Computed values

Compound; Symmetry; System; Method; Remark; Average volume per atom [Å^3/atom]; experimental value
Sn3SSe5; R3; -; r2SCAN+D3(BJ); -; 26; -
orthorhombic copper metagermanate; Pmma; +1% biaxial strain in the (001) plane; r2SCAN+D3(BJ); not the ground state; 12; unstrained CuGeO3 (Pmma): volume = 11.95 Å³/atom (diffraction)